{"formula": "LuBrI2", "sg": "P21/m", "xc": "HSE06+D3(BJ)", "calculated Eg [eV]": 3.3}
{"formula": "orthorhombic As1 Mg1 P1 Sn1", "sg": "I212121", "xc": "DD-RSH-CAM", "calculated Eg [eV]": 1.7}
{"formula": "rhombohedral hafnium disulfide (HfS2)", "sg": "R-3m", "experiment": "HfS2 (P-3m1): band gap 1.96 eV (n-type)", "xc": "LDA", "calculated Eg [eV]": 0.6}
{"formula": "Cd2SiSeS3", "sg": "P1", "xc": "DD-r2SCANH", "calculated Eg [eV]": 3.3}
{"formula": "GaIn4As3Bi2", "sg": "R3m", "xc": "HSE06", "calculated Eg [eV]": 0.0}
{"formula": "cubic Mn1 Ta1", "sg": "Pm-3m", "xc": "LAK", "calculated Eg [eV]": 0.0}
{"formula": "chalcopyrite copper aluminum disulfide", "case": "at 8 GPa", "experiment": "CuAlS2 (chalcopyrite, I-42d) at ambient pressure: band gap 3.5 eV", "xc": "PBEsol+D3", "calculated Eg [eV]": 1.8}
{"formula": "monoclinic O8 Pb1 Si3", "sg": "P2/m", "xc": "HSE06", "calculated Eg [eV]": 2.9}
{"formula": "monoclinic B2 Mg1 S3 Se1", "sg": "Cm", "xc": "DD-r2SCANH", "calculated Eg [eV]": 3.4}
{"formula": "triclinic Br3 Cl1 K1 O1 V1", "sg": "P1", "case": "(001)-plane biaxial strain: +0.75%", "xc": "HSE06", "calculated Eg [eV]": 2.0}
{"formula": "tetragonal Al1 Cu1 Mo1", "sg": "P4/nmm", "xc": "WC", "calculated Eg [eV]": 0.0}
{"formula": "rhombohedral Be1 Cd4 Se1 Te4", "sg": "R3m", "xc": "HSE06", "calculated Eg [eV]": 1.5}
{"formula": "rhombohedral H5 K1 Rb4", "sg": "R-3m", "case": "(0001)-plane biaxial strain: -3%", "xc": "r2SCAN", "calculated Eg [eV]": 3.3}
{"formula": "Ga4PAs2Sb", "sg": "Pmm2", "xc": "HSE06", "calculated Eg [eV]": 1.1}
{"formula": "BaPbF6", "sg": "R-3", "case": "+2.25% shear strain between [1-100] and [0001]", "xc": "BLYP", "calculated Eg [eV]": 3.4}
{"formula": "orthorhombic Au4 Ba2 Ga1 In2 Zn1", "sg": "C222", "xc": "LDA", "calculated Eg [eV]": 0.0}
{"formula": "GaNbO4", "sg": "Pnc2", "xc": "M06", "calculated Eg [eV]": 5.6}
{"formula": "AuAlTe2", "sg": "I-42d", "xc": "HSE06", "calculated Eg [eV]": 1.2}
{"formula": "wurtzite beryllium telluride", "case": "at 2 GPa", "experiment": "BeTe (F-43m) at ambient pressure: band gap 2.8 eV (indirect)", "xc": "DD-r2SCANH", "calculated Eg [eV]": 3.2}
{"formula": "trigonal Cs1 F6 Rb1 S1", "sg": "P3m1", "xc": "LDA", "calculated Eg [eV]": 4.1}
{"formula": "orthorhombic Cd1 Mg2 S2 Se1", "sg": "Cmc21", "xc": "HSE06", "calculated Eg [eV]": 3.4}
{"formula": "tetragonal Cd1 Hf1 Sc4", "sg": "P4/mmm", "xc": "HISS", "calculated Eg [eV]": 0.0}
{"formula": "rhombohedral Ag1 Bi1 O2", "sg": "R-3m", "xc": "HSE06", "calculated Eg [eV]": 1.9}
{"formula": "monoclinic Mg4 S4 Se1 Te1 Zn2", "sg": "Cm", "case": "+1.5% [001]/[010] shear strain", "xc": "M06-HF", "calculated Eg [eV]": 7.9}
{"formula": "tetragonal Cs1 Sb1 Sr1", "sg": "P4/nmm", "xc": "TASK", "calculated Eg [eV]": 3.1}
{"formula": "orthorhombic Ag1 Au1 Cs2 S4 Ti1", "sg": "C222", "xc": "LDA", "calculated Eg [eV]": 1.2}
{"formula": "B2 VRu", "sg": "Pm-3m", "case": "-2% biaxial strain in the (111) plane", "experiment": "unstrained VRu (CsCl type, Pm-3m): band gap 0 eV (a metal, no gap)", "xc": "PBEsol", "calculated Eg [eV]": 0.0}
{"formula": "tetragonal C2 Ga4 S1 Se1", "sg": "I-4", "case": "at the lattice parameters of Al4C2SSe", "xc": "PBE0", "calculated Eg [eV]": 2.8}
{"formula": "cubic carbon (C)", "sg": "Fd-3m", "case": "-1.2% [111] uniaxial strain", "experiment": "unstrained C (diamond, Fd-3m): band gap 5.4 eV (298 K)", "xc": "r2SCAN+D4", "calculated Eg [eV]": 4.4}
{"formula": "In4Sn", "sg": "C2/m", "case": "+0.75% biaxial strain in the (001) plane", "xc": "HSE06", "calculated Eg [eV]": 0.0}
{"formula": "alpha-strontium aluminate", "experiment": "optical gap 6.5 eV (onset of fundamental absorption in VUV spectra)", "xc": "r2SCAN", "calculated Eg [eV]": 4.9}
{"formula": "A15 vanadium-gallium", "case": "+3.6% [110]/[001] shear strain", "experiment": "unstrained V3Ga (β, Cr3Si type, Pm-3n): band gap 0 eV (a metal, no gap)", "xc": "HSE06", "remark": "doubtful: the cell isn't fully relaxed", "calculated Eg [eV]": 0.0}